Computed values

With rev-vdW-DF2, we obtain for a sulfur-for-bromine substitution (SBr) in AcHBrI (space group R3m) (1 in 7) a lattice constant a of 4.331 Å, a lattice constant c of 21.89 Å, a ⟨d_NN⟩ (dopant site, 6-fold coordination) of 3.030 Å and a change in average atomic volume of -0.988 %.
Calculations on Cd2SnSe4 (space group I-42m) with r²SCAN yield a lattice constant a of 6.105 Å and a lattice constant c of 11.27 Å.
Calculations on a sulfur-for-fluorine substitution (SF) in cesium hexafluoroiodate(V) (space group R-3) (1 in 18) with PBEsol yield a lattice constant a of 8.218 Å, a lattice constant c of 8.573 Å, an avg. dopant–NN distance of 2.266 Å and a change in average atomic volume of 5.483 %.
With r²SCAN, we obtain for a phosphorus-for-selenium substitution (PSe) in Ag2TeS2Se (space group Cmc21) (1 in 4) a lattice constant a of 11.23 Å, a unit-cell edge length b of 8.538 Å, a lattice constant c of 6.573 Å, a ⟨d_NN⟩ (dopant site, 3-fold coordination) of 2.425 Å and a change in average atomic volume of -2.509 %.
Calculations on a bismuth-for-selenium substitution (BiSe) (site 1 of 3) in a sheet of Hf2PtS3Se3 (1 in 9) with r²SCAN yield a lattice constant a of 3.645 Å, a unit-cell edge length b of 18.65 Å, a thickness between the outermost atoms of 3.873 Å, a ⟨d_NN⟩ (dopant site, 3-fold coordination) of 3.006 Å and a relative change in area per atom of -0.226 %.
With r²SCAN, we obtain for Ca2Pt3Cu (space group R-3m) a lattice constant a of 5.476 Å and a lattice constant c of 12.49 Å.
With HSE06, we obtain for K3Au3As2 (space group R-3m) a lattice constant a of 6.224 Å, a lattice constant c of 20.37 Å, a D_calc of 6.254 g/cm3, an average nearest-neighbor distance ⟨d_NN⟩ of 2.866 Å and a mean interatomic distance between gold and its 2 nearest neighbouring atoms of 2.504 Å.
With r²SCAN, we obtain for a silver-for-cadmium substitution (AgCd) (site 2 of 3) in Mg2Cd3ZnSe6 (space group Cm) (1 in 9) a lattice constant a of 15.67 Å, a unit-cell edge length b of 4.188 Å, a lattice constant c of 10.15 Å, a ⟨d_NN⟩ (dopant site, 4-fold coordination) of 2.626 Å and a change in average atomic volume of -0.538 %.
Calculations on a germanium-for-aluminum substitution (GeAl) in Pd2CuAl4 (space group P4/mmm) (1 in 16) with r²SCAN yield a lattice constant a of 4.216 Å, a lattice constant c of 5.962 Å, a ⟨d_NN⟩ (dopant site, 12-fold coordination) of 2.811 Å and a change in average atomic volume of 0.206 %.
Calculations on an iodine-for-bromine substitution (IBr) in ScBi2S4Br (space group C2/m) (1 in 6) with HSE06 yield a lattice constant a of 12.71 Å, a unit-cell edge length b of 3.834 Å, a lattice constant c of 9.710 Å, a ⟨d_NN⟩ (dopant site, 14-fold coordination) of 3.760 Å and a change in average atomic volume of 1.077 %.
With r²SCAN+D3(BJ), we obtain for As2SSe2 (space group C2/m) a lattice constant a of 13.73 Å, a unit-cell edge length b of 3.667 Å and a lattice constant c of 9.454 Å.
With r²SCAN, we obtain for a chromium-for-tantalum substitution (CrTa) in rhombohedral double perovskite Ba2BiTaO6 (1 in 4) a lattice constant a of 6.034 Å, a lattice constant c of 14.65 Å, a ⟨d_NN⟩ (dopant site, 6-fold coordination) of 1.935 Å and a change in average atomic volume of -2.375 %.
With r²SCAN, we obtain for a silicon-for-copper substitution (SiCu) in copper zinc tin sulfide (space group I-42m) (1 in 8) a lattice constant a of 5.511 Å, a lattice constant c of 10.82 Å, a ⟨d_NN⟩ (dopant site, 4-fold coordination) of 2.166 Å and a change in average atomic volume of 3.691 %.
With r²SCAN, we obtain for rocksalt tin(II) selenide a lattice constant a of 6.022 Å. In experiments on it, a = 5.99 Å (NaCl type, 298 K).
With r²SCAN, we obtain for Hg substituting for Au (site 2 of 3) in Au5Cu6Zn (space group Immm) (1 in 15) a lattice constant a of 3.950 Å, a unit-cell edge length b of 7.288 Å, a lattice constant c of 11.96 Å, a ⟨d_NN⟩ (dopant site, 12-fold coordination) of 2.774 Å and a change in average atomic volume of 0.656 %.
With r²SCAN, we obtain for a mercury-for-aluminum substitution (HgAl) in Zr5AlSb3 (space group P63/mcm) (1 in 4) a lattice constant a of 8.705 Å, a lattice constant c of 5.865 Å, a ⟨d_NN⟩ (dopant site, 8-fold coordination) of 2.873 Å and a change in average atomic volume of 0.733 %.
With PBEsol, we obtain for Zn substituting for Zr in ZrO2 (space group P42/nmc) (1 in 8) a lattice constant a of 3.612 Å, a lattice constant c of 5.078 Å, a ⟨d_NN⟩ (dopant site, 4-fold coordination) of 1.977 Å and a change in average atomic volume of -0.414 %.
With r²SCAN, we obtain for a chromium-for-aluminum substitution (CrAl) (next to 8 Al and 4 Ti) in r-TiAl2 (1 in 16) a lattice constant a of 3.945 Å, a lattice constant c of 23.95 Å, a ⟨d_NN⟩ (dopant site, 12-fold coordination) of 2.745 Å and a change in average atomic volume of -1.109 %.
With r²SCAN, we obtain for Pt6CuIn (space group P4/mmm) a lattice constant a of 3.953 Å and a lattice constant c of 7.865 Å.
With r²SCAN, we obtain for a gold-for-silicon substitution (AuSi) in barium silicide (space group P6/mmm) (1 in 24) a lattice constant a of 4.126 Å and a ⟨d_NN⟩ (dopant site, 3-fold coordination) of 2.435 Å.
Calculations on a (010) film of chromic oxide (about 8 Å thick) with PBEsol (remark: not the ground state) yield a lattice constant a of 2.895 Å, a unit-cell edge length b of 9.079 Å, an average nearest-neighbor distance ⟨d_NN⟩ of 1.935 Å and a thickness between the outermost atoms of 6.189 Å.
With PBEsol, we obtain for TaCo2 (space group Cmcm) a lattice constant a of 4.697 Å, a unit-cell edge length b of 8.136 Å, a lattice constant c of 7.662 Å, a D_calc of 13.56 g/cm3, an average nearest-neighbor distance ⟨d_NN⟩ of 2.472 Å and a mean interatomic distance between tantalum and its 16 nearest neighbouring atoms of 2.783 Å. In the lab, TaCo2 (α, MgZn2 type, P63/mmc) shows a density of 12.73 g/cm³ (X-ray density, X-ray diffraction).
With r²SCAN, we obtain for TiTaAlC (space group P-6m2) a lattice constant a of 3.055 Å and a lattice constant c of 13.86 Å.
With rev-vdW-DF2, we obtain for Ge2BiTaO6 (space group P1) (remark: doubtful: the cells may differ in a second way, such as a distortion that only some of them made, so their differences needn't come from the stated change) a lattice constant a of 5.468 Å, a unit-cell edge length b of 5.501 Å, a lattice constant c of 8.047 Å and a D_calc of 6.291 g/cm3.
Calculations on an arsenic-for-oxygen substitution (AsO) (site 1 of 4) in CuZnP2O7 (space group C2) (1 in 28) with r²SCAN yield a lattice constant a of 7.167 Å, a unit-cell edge length b of 8.231 Å, a lattice constant c of 4.543 Å, a ⟨d_NN⟩ (dopant site, 2-fold coordination) of 2.283 Å and a change in average atomic volume of 6.186 %.
With r²SCAN, we obtain for a gallium-for-silicon substitution (GaSi) (site 1 of 6) in PtSi3As2 (space group P1) (1 in 18) a lattice constant a of 5.025 Å, a unit-cell edge length b of 5.699 Å, a lattice constant c of 8.276 Å, a ⟨d_NN⟩ (dopant site, 4-fold coordination) of 2.434 Å and a change in average atomic volume of 0.459 %.
Calculations on Si substituting for As in RaCd2As2 (space group P-3m1) (8.33% Si) with r²SCAN yield a lattice constant a of 4.572 Å, a lattice constant c of 7.958 Å, a ⟨d_NN⟩ (dopant site, 4-fold coordination) of 2.687 Å and a change in average atomic volume of -0.106 %.
With r²SCAN, we obtain for a sulfur-for-phosphorus substitution (SP) (site 2 of 2) in Al6P2As3Sb (space group Pm) (1 in 8) a lattice constant a of 5.644 Å, a unit-cell edge length b of 4.035 Å, a lattice constant c of 12.10 Å, a ⟨d_NN⟩ (dopant site, 4-fold coordination) of 2.467 Å and a change in average atomic volume of -0.305 %.
With r²SCAN, we obtain for a chlorine-for-selenium substitution (ClSe) (next to 1 Ca and 5 La) in CaLa4Se5 (space group I4/m) (1 in 15) a lattice constant a of 9.583 Å, a lattice constant c of 6.064 Å, a ⟨d_NN⟩ (dopant site, 6-fold coordination) of 3.062 Å and a change in average atomic volume of -0.660 %.
Calculations on Pb4S2SeTe (space group P-1) with r²SCAN yield a lattice constant a of 4.359 Å, a unit-cell edge length b of 7.534 Å and a lattice constant c of 15.14 Å.
Calculations on MnTiF6 (space group Fm-3m) with HSE06 yield a lattice constant a of 7.954 Å, a D_calc of 2.862 g/cm3, an average nearest-neighbor distance ⟨d_NN⟩ of 1.896 Å and a shortest interatomic distance of 1.865 Å. Experiment gives MnTiF6 (VF3 type, R-3c) a density of 3.09 g/cm³ (powder, X-ray density).
Calculations on Ca3GeN3 (space group R-3) with r²SCAN yield a lattice constant a of 9.196 Å, a lattice constant c of 9.302 Å, a D_calc of 3.435 g/cm3, an average nearest-neighbor distance ⟨d_NN⟩ of 2.120 Å and a mean interatomic distance between germanium and its 3 nearest neighbouring atoms of 1.903 Å. In experiments on it, a = 9.208, c = 9.268 Å (powder X-ray diffraction).